When BeZn3SeTeS2 (Pmm2) is calculated with PBEsol (remark: doubtful), the ⟨ε∞⟩ is 7.054 and the long-wavelength index of refraction (isotropic average) is 2.656.
When SrMg2H6 (P4/mmm, #123) (at 8 gigapascals) is calculated with PBEsol, the ⟨ε∞⟩ is 3.968, the long-wavelength index of refraction (isotropic average) is 1.992 and the ne − no is -0.134.
When Sr2AsBr (C2/m, #12) is calculated with r2SCAN, the ⟨ε∞⟩ is 5.091 and the long-wavelength index of refraction (isotropic average) is 2.256.
We ran PBEsol on Sr4AsBiO (I4mm, #107) (remark: doubtful) and found that its ⟨ε∞⟩ is 8.924, its average lattice thermal conductivity at 300 K is 1.672 W m-1 K-1, its in-plane (⊥ c) lattice thermal conductivity at 300 K is 1.803 W m-1 K-1, its c-axis lattice thermal conductivity at 300 K is 1.410 W m-1 K-1, its isotropic average of the lattice thermal conductivity tensor at 300 K in the absence of isotopic disorder is 1.675 W m-1 K-1 and its long-wavelength index of refraction (isotropic average) is 2.987.
Experimentally, NH4Br (solid, Pm-3m) has an electronic permittivity of 2.9 and a refractive index of 1.712 (at 589 nm, cubic). When NH4Br (Imm2) is calculated with PBEsol (remark: doubtful: it relaxed to a cell whose proportions differ from the given one's by over 8%), the ⟨ε∞⟩ is 2.505 and the long-wavelength index of refraction (isotropic average) is 1.583.
When PbZnHg2S4 (I-42m, #121) is calculated with r2SCAN, the ⟨ε∞⟩ is 7.261 and the long-wavelength index of refraction (isotropic average) is 2.695.
We ran PBEsol on ordered Mg0.5Cd0.5S0.25Se0.75 (P3m1, #156) (-1% (11-20) biaxial strain) (remark: doubtful) and found that its ⟨ε∞⟩ is 5.743 and its long-wavelength index of refraction (isotropic average) is 2.396.
We ran PBEsol on Al8PAs6Sb (R3m) (remark: doubtful) and found that its ⟨ε∞⟩ is 9.733, its average lattice thermal conductivity at 300 K is 28.64 W m-1 K-1, its in-plane (⊥ c) lattice thermal conductivity at 300 K is 34.07 W m-1 K-1, its c-axis lattice thermal conductivity at 300 K is 17.76 W m-1 K-1, its isotropic average of the lattice thermal conductivity tensor at 300 K in the absence of isotopic disorder is 28.76 W m-1 K-1 and its long-wavelength index of refraction (isotropic average) is 3.120.
We ran r2SCAN on ordered Ba0.5Sr1.5BiInS5 (Cm, #8) and found that its ⟨ε∞⟩ is 6.302 and its long-wavelength index of refraction (isotropic average) is 2.510.
When NaScTiPbO6 (R3, #146) is calculated with PBEsol+U, the ⟨ε∞⟩ is 5.600, the long-wavelength index of refraction (isotropic average) is 2.366 and the ne − no is -0.013.
We ran PBEsol on ordered K0.5Na0.5C (Pmmn, #59) and found that its ⟨ε∞⟩ is 2.760 and its long-wavelength index of refraction (isotropic average) is 1.661.
We ran PBEsol on ordered Zn0.75Cd0.25Te (Amm2, #38) (remark: doubtful) and found that its ⟨ε∞⟩ is 8.356 and its long-wavelength index of refraction (isotropic average) is 2.891.
When Mg3ZnSe4 (P-43m) is calculated with PBEsol, the ⟨ε∞⟩ is 5.295, the average lattice thermal conductivity at 300 K is 12.20 W m-1 K-1, the isotropic average of the lattice thermal conductivity tensor at 300 K in the absence of isotopic disorder is 12.80 W m-1 K-1, the long-wavelength index of refraction (isotropic average) is 2.301 and the ne − no is 0.000.
When Rb2AgInCl6 (Fm-3m) (on the lattice of Rb2AgGaCl6) is calculated with LDA (remark: doubtful), the ⟨ε∞⟩ is 3.956 and the long-wavelength index of refraction (isotropic average) is 1.989.
Experiment gives unstrained AgGaS2 (I-42d) an electronic permittivity of 5.7 (optical reflectivity). Experiment gives unstrained AgGaS2 (chalcopyrite, I-42d) a refractive index of 2.32. When tetragonal silver gallium disulfide (under uniaxial strain of -0.75% in the [001] direction) is calculated with PBEsol (remark: doubtful), the ⟨ε∞⟩ is 7.575 and the long-wavelength index of refraction (isotropic average) is 2.752.
When NaBrF2 (P63/mmc, #194) (at 8 gigapascals) is calculated with PBEsol (remark: doubtful), the ⟨ε∞⟩ is 2.699 and the long-wavelength index of refraction (isotropic average) is 1.643.
When ordered Hf0.5Zr0.5SnO4 (Immm, #71) is calculated with r²SCAN+D3(BJ)-ATM, the ⟨ε∞⟩ is 4.240 and the long-wavelength index of refraction (isotropic average) is 2.059.
We ran r2SCAN on ordered Ca3Al0.5Ga1.5As4 (P1, #1) (remark: doubtful) and found that its ⟨ε∞⟩ is 9.389 and its long-wavelength index of refraction (isotropic average) is 3.064.
We ran r2SCAN on NaO (disodium peroxide) (P-6m2, #187) and found that its ⟨ε∞⟩ is 2.418 and its long-wavelength index of refraction (isotropic average) is 1.555.
When CsBrF2 (Pnnm, #58) (at 2 gigapascals) is calculated with r2SCAN, the ⟨ε∞⟩ is 2.531 and the long-wavelength index of refraction (isotropic average) is 1.591.
We ran r²SCAN+D4 on Cs2Rb2AuBr3 (Cmmm) and found that its ⟨ε∞⟩ is 2.707 and its long-wavelength index of refraction (isotropic average) is 1.645.
When SrTiN2 (I-42d, #122) is calculated with r²SCAN+D3(BJ)-ATM, the ⟨ε∞⟩ is 6.384, the long-wavelength index of refraction (isotropic average) is 2.527 and the ne − no is -0.117.
When PdF4 (palladium(IV) fluoride) (Fdd2, #43) (+2.4% (001) biaxial strain) is calculated with PBEsol (remark: doubtful), the ⟨ε∞⟩ is 5.316 and the long-wavelength index of refraction (isotropic average) is 2.306.
When Rb2ZrCl6 (rubidium hexachlorozirconate) (R-3, #148) is calculated with SG4, the ⟨ε∞⟩ is 3.027, the long-wavelength index of refraction (isotropic average) is 1.740 and the ne − no is 0.000.
We ran PBEsol on CsK2TeH (P4/mmm, #123) and found that its ⟨ε∞⟩ is 4.159, its long-wavelength index of refraction (isotropic average) is 2.039 and its ne − no is 0.001.
We ran PBEsol on CdIn2SnO6 (R3) (+3% uniaxial strain along [1-100], other dimensions held) (remark: doubtful) and found that its ⟨ε∞⟩ is 5.376 and its long-wavelength index of refraction (isotropic average) is 2.319.
When ordered Ba0.5Ca0.5BiO2I (Amm2, #38) is calculated with PBEsol, the ⟨ε∞⟩ is 5.181 and the long-wavelength index of refraction (isotropic average) is 2.276.
We ran r²SCAN+D3(BJ)-ATM on ScSb2Se3SBr (Cm, #8) and found that its ⟨ε∞⟩ is 8.818 and its long-wavelength index of refraction (isotropic average) is 2.970.
In the lab, GeO2 (P42/mnm) shows an electronic permittivity of 4.4 (along c) and a refractive index of 2.016 (crystalline, 6-coordinated Ge, at 589 nm, mean over crystal directions if anisotropic). In the lab, GeO2 (hexagonal, P3121) shows a size of the birefringence of 0.04. When rutile germanium(IV) oxide (P42/mnm, #136) is calculated with PBEsol, the ⟨ε∞⟩ is 4.466, the long-wavelength index of refraction (isotropic average) is 2.113 and the ne − no is 0.072.
We ran r2SCAN on Sc2SeS2 (Pm) and found that its ⟨ε∞⟩ is 6.936 and its long-wavelength index of refraction (isotropic average) is 2.634.
When Ca2SeS2 (C2/m, #12) is calculated with PBEsol (remark: doubtful), the ⟨ε∞⟩ is 7.525 and the long-wavelength index of refraction (isotropic average) is 2.743.
When ordered Si0.5Ge1.5N2O (P1, #1) is calculated with PBEsol, the ⟨ε∞⟩ is 3.940 and the long-wavelength index of refraction (isotropic average) is 1.985.